{"compound": "KYSn2O6", "space_group": "Fm-3m", "method": "DFT-PBEsol", "remark": "without LO-TO splitting", "top optical phonon [cm⁻¹]": 850}
{"compound": "Pb2TiSnO6", "space_group": "I4/m", "method": "DFT (LDA)", "remark": "without LO-TO splitting", "top optical phonon [cm⁻¹]": 786}
{"compound": "PbCdSe2", "space_group": "R3m, no. 160", "method": "SevenNet-l3i5 (machine-learned potential)", "remark": "without LO-TO splitting", "top optical phonon [cm⁻¹]": 160}
{"compound": "Zr3TaC4", "space_group": "R-3m, no. 166", "method": "PET-OMat-S (machine-learned potential)", "remark": "without LO-TO splitting", "top optical phonon [cm⁻¹]": 673}
{"compound": "germanium (Ge)", "space_group": "P63/mmc, no. 194", "method": "PET-OMat-S (machine-learned potential)", "remark": "without LO-TO splitting", "top optical phonon [cm⁻¹]": 103, "lab value": "Ge (diamond, Fd-3m): highest zone-centre phonon = 300.7 cm⁻¹ (single crystal, 298 K, Raman scattering)"}
{"compound": "SnPtSe4", "system": "nanosheet, in-plane uniaxial ε = +2.4%, ⊥ shortest lattice translation", "method": "PET-OMAD-S+D3(BJ) (machine-learned potential)", "remark": "without LO-TO splitting", "top optical phonon [cm⁻¹]": 232}
{"compound": "HfZrSi2O8", "space_group": "I-4m2", "system": "+3% biaxial strain in the (001) plane", "method": "MACE-MPA-0 (machine-learned potential)", "remark": "without LO-TO splitting", "top optical phonon [cm⁻¹]": 934, "lab value": "unstrained HfZrSi2O8 (alloy, I41/amd): highest zone-centre phonon = 1014 cm⁻¹ (Raman spectroscopy)"}
{"compound": "TiMnO4", "space_group": "Pmn21", "method": "CHGNet 0.3.0 (machine-learned potential)", "remark": "not the ground state; without LO-TO splitting", "top optical phonon [cm⁻¹]": 641}
{"compound": "CdCl2-type nickel(II) chloride", "system": "(0001) plane strained biaxially by -3%, remaining dimensions unchanged", "method": "PBE+D3(BJ)", "remark": "without LO-TO splitting", "top optical phonon [cm⁻¹]": 272}
{"compound": "Ge3Si3N8", "space_group": "Imm2, no. 44", "system": "+3% (001) biaxial strain", "method": "DFT (LDA)", "remark": "without LO-TO splitting", "top optical phonon [cm⁻¹]": 877}
{"compound": "SrCaTa2O6", "space_group": "P4/mmm, no. 123", "method": "DFT-PBE", "remark": "without LO-TO splitting", "top optical phonon [cm⁻¹]": 674}
{"compound": "GaAlNSb", "space_group": "Pmc21, no. 26", "method": "MACE-MPA-0 (machine-learned potential)", "remark": "doubtful: it relaxed to a cell whose proportions differ from the given one's by over 8%; without LO-TO splitting", "top optical phonon [cm⁻¹]": 592}
{"compound": "GeSiS4", "space_group": "P-4m2", "method": "PBE+D3(BJ)", "remark": "without LO-TO splitting", "top optical phonon [cm⁻¹]": 615}
{"compound": "CuFeOS", "space_group": "P3m1, no. 156", "method": "CHGNet 0.3.0 (machine-learned potential)", "remark": "not the ground state; without LO-TO splitting", "top optical phonon [cm⁻¹]": 312}
{"compound": "rutile stannic oxide", "space_group": "P42/mnm, no. 136", "method": "DFT (LDA)", "remark": "without LO-TO splitting", "top optical phonon [cm⁻¹]": 746, "lab value": "highest zone-centre phonon = 782 cm⁻¹ (rutile, single crystal, B2g, Raman active)"}
{"compound": "InAlN2", "space_group": "R-3m, no. 166", "method": "DFT-PBE", "remark": "without LO-TO splitting", "top optical phonon [cm⁻¹]": 590}
{"compound": "Ga3PAsSb", "space_group": "Cm, no. 8", "method": "DFT-PBEsol", "remark": "without LO-TO splitting", "top optical phonon [cm⁻¹]": 350}
{"compound": "Sr2TiNbO6", "space_group": "P4/mmm, no. 123", "method": "MACE-MPA-0 (machine-learned potential)", "remark": "without LO-TO splitting", "top optical phonon [cm⁻¹]": 562}
{"compound": "KCdSb", "space_group": "P4/nmm", "system": "-2% biaxial strain in the (001) plane", "method": "PET-MAD-S 1.6 (machine-learned potential)", "remark": "without LO-TO splitting", "top optical phonon [cm⁻¹]": 147}
{"compound": "PbGeBr4", "space_group": "C2/m, no. 12", "method": "DFT-PBE", "remark": "without LO-TO splitting", "top optical phonon [cm⁻¹]": 115}
{"compound": "SnSiO4", "space_group": "Cmmm, no. 65", "system": "-3% (100) biaxial strain", "method": "DFT-PBE", "remark": "without LO-TO splitting", "top optical phonon [cm⁻¹]": 864}
{"compound": "Al2TeO6", "space_group": "P-421m, no. 113", "method": "MACE-MPA-0+D3(BJ) (machine-learned potential)", "remark": "without LO-TO splitting", "top optical phonon [cm⁻¹]": 806}
{"compound": "MoSn2", "space_group": "P6422, no. 181", "method": "MACE-MPA-0 (machine-learned potential)", "remark": "without LO-TO splitting", "top optical phonon [cm⁻¹]": 154}
{"compound": "MoFeNi", "space_group": "P3m1, no. 156", "method": "PET-OMat-S (machine-learned potential)", "remark": "without LO-TO splitting", "top optical phonon [cm⁻¹]": 267}
{"compound": "TiSiC2", "space_group": "P3m1, no. 156", "system": "+0.8% (11-20) biaxial strain", "method": "MACE-MPA-0 (machine-learned potential)", "remark": "without LO-TO splitting", "top optical phonon [cm⁻¹]": 636}
{"compound": "NaMgP", "space_group": "P63mc, no. 186", "method": "DFT (LDA)", "remark": "without LO-TO splitting", "top optical phonon [cm⁻¹]": 374}
{"compound": "Sr3O2Se", "space_group": "P-3m1, no. 164", "method": "DFT-PBEsol", "remark": "without LO-TO splitting", "top optical phonon [cm⁻¹]": 383}
{"compound": "Y2ScInN4", "space_group": "Cm", "system": "+2% biaxial strain in the (001) plane, other dimensions held", "method": "DFT-r2SCAN", "remark": "without LO-TO splitting", "top optical phonon [cm⁻¹]": 577}
{"compound": "cubic HfO2", "space_group": "Fm-3m", "method": "DFT-PBE", "remark": "without LO-TO splitting", "top optical phonon [cm⁻¹]": 573, "lab value": "HfO2 (P21/c): highest zone-centre phonon = 773 cm⁻¹ (Raman scattering)"}
{"compound": "CsInPb2F6", "space_group": "R3, no. 146", "method": "SevenNet-0 (machine-learned potential)", "remark": "without LO-TO splitting", "top optical phonon [cm⁻¹]": 334}
{"compound": "Al4P2AsSb", "space_group": "Cm, no. 8", "method": "GFN1-xTB (tight binding)", "remark": "without LO-TO splitting", "top optical phonon [cm⁻¹]": 415}
{"compound": "WMoSe4", "system": "nanosheet", "method": "DFT-PBEsol", "remark": "without LO-TO splitting", "top optical phonon [cm⁻¹]": 343}